Calculated properties

Crystal, Space group, System, experimental value, Method, Remark, Result
ordered Cu₂Sb₀.₂₅As₀.₇₅, Amm2, under biaxial strain of +1% in the (010) plane, -, PBEsol, -, calculated VBM–CBM gap 0.00 eV
CuSe, Cmcm, under biaxial strain of +0.8% in the (001) plane, -, PBEsol, doubtful, half-trace of the in-plane stress tensor (compression negative) 1.551 GPa
NiCu2, Fm-3m, on the lattice of NiPt2, -, LDA, -, net spin moment 0.00 μB/atom
CdSnSeTe, Pmm2, on the lattice of CdZnSeTe, -, PBE+D3, -, density of electronic states g(E) within roughly 0.2 eV on either side of the Fermi level 0.282 states/eV per atom; ⟨vF⟩ 4.415 10⁵ m/s
GaYO₃, P3m1, -, -, MACE-MPA-0+D3(BJ) (machine-learned potential), -, elastic constant C44 63.59 GPa; Voigt-Reuss-Hill Poisson ratio ν_VRH 0.341; polycrystalline longitudinal sound velocity 5.106 km s⁻¹; vt (polycrystal) 2.508 km s⁻¹; Debye temperature from elastic constants 360.8 K
TiFe₃Co₂, Cmmm, -, -, PBE, doubtful, longest Co–neighbour distance in the first coordination sphere 2.951 Å
HfSSe, P3m1, -, -, PBE+D3(BJ), -, atomic volume 23.0 Å^3/atom
IrPdNi2Si2Ge2, Pm, +0.75% biaxial strain in the (001) plane, -, PBEsol, -, longest Si–neighbour distance in the first coordination sphere 2.770 Å; strain perpendicular to the (001) plane -0.773 %
NbP, I4₁md, -, "band gap = 0 eV (non-centrosymmetric tetragonal, metallic, no gap)", PBE+D3(BJ)-ATM, -, calculated VBM–CBM gap 0.00 eV
elpasolite Cs2LiYCl6, Fm-3m, at 6 GPa, Cs2LiYCl6 (Fm-3m) at ambient pressure: band gap = 7.5 eV (estimate from optical spectroscopy), HSE06+D3(BJ), -, calculated VBM–CBM gap 6.22 eV
ordered Ga₀.₅Al₀.₅Sb₀.₂₅P₀.₂₅As₀.₅, Aem2, under biaxial strain of -1.5% in the (010) plane, -, r²SCAN, -, harmonic mean of the directional hole effective masses 0.206 mₑ; strain energy 5.352 meV/atom; half-trace of the in-plane stress tensor (compression negative) -2.421 GPa
ordered Sc₀.₂₅Ga₀.₅Al₀.₂₅N, Pm, -, -, PBE, -, lowest zone-center optical phonon frequency (negative if imaginary) 139.0 cm⁻¹